First-principles data

Crystal, Symmetry, Case, Method, Remark, Result, measured
NbWCo4, F-43m, -, DFT-PBE, -, electronic density of states near the Fermi level (within about 0.2 eV) 1.686 states/eV per atom; spin polarization near the Fermi level -6.72 %; maximum local spin moment 0.169 μ_B, -
ordered ReS1.5Se0.5, P3m1, P = 1.5 GPa, DFT-PBEsol, -, electronic density of states near the Fermi level (within about 0.2 eV) 0.883 states/eV per atom, -
TiTaCAl, R3m, -, DFT (LDA), -, electronic density of states near the Fermi level (within about 0.2 eV) 0.325 states/eV per atom; Fermi velocity averaged over the Fermi surface 3.582 10⁵ m/s, -
1T-PtSe2, P-3m1, "+2% (0001) biaxial strain, out-of-plane dimension fixed", PBE+D3(BJ), -, electronic density of states near the Fermi level (within about 0.2 eV) 0.250 states/eV per atom; E(ε) − E(0) 11.94 meV/atom; mean in-plane stress σ_∥ (positive = tensile) 4.636 GPa, -
TaMoN2, P63/mmc, -0.75% biaxial strain in the (10-10) plane, DFT-PBE, -, electronic density of states near the Fermi level (within about 0.2 eV) 0.276 states/eV per atom; E(ε) − E(0) 3.001 meV/atom; mean in-plane stress σ_∥ (positive = tensile) -5.920 GPa, -
rock-salt EuO, -, uniaxial [111] strain of +0.5%, PBE+U, doubtful: the result may owe much to the strain of another method's geometry, electronic density of states near the Fermi level (within about 0.2 eV) 0.130 states/eV per atom; spin polarization near the Fermi level 99.81 %, -
CoZr3Ni2Si3, P3m1, "-3% biaxial strain in the (0001) plane, other dimensions held", DFT-PBE, -, electronic density of states near the Fermi level (within about 0.2 eV) 0.519 states/eV per atom; E(ε) − E(0) 31.17 meV/atom; mean in-plane stress σ_∥ (positive = tensile) -10.53 GPa, -
CrAu4, I4/m, +1% uniaxial strain along [100], PW91, -, electronic density of states near the Fermi level (within about 0.2 eV) 0.490 states/eV per atom; spin polarization near the Fermi level 27.57 %; maximum local spin moment 3.347 μ_B, "unstrained CrAu4 (Au4X structure, I4/m): ordered moment = 3.2 μB (for Cr, literature magnetic measurement)"
SnPt2Se6, P-3m1, -, DFT-PBE, -, electronic density of states near the Fermi level (within about 0.2 eV) 0.169 states/eV per atom, -
Li3SeS2, P4/mmm, at 5 GPa, PW91, -, electronic density of states near the Fermi level (within about 0.2 eV) 0.279 states/eV per atom, -
TaWCN, R3m, using the TaNbCN cell parameters, WC, -, electronic density of states near the Fermi level (within about 0.2 eV) 0.321 states/eV per atom; Fermi velocity averaged over the Fermi surface 6.604 10⁵ m/s, -
CdSn4SSe4, Imm2, on the lattice of CdZn4SSe4, DFT-PBEsol, -, electronic density of states near the Fermi level (within about 0.2 eV) 0.320 states/eV per atom, -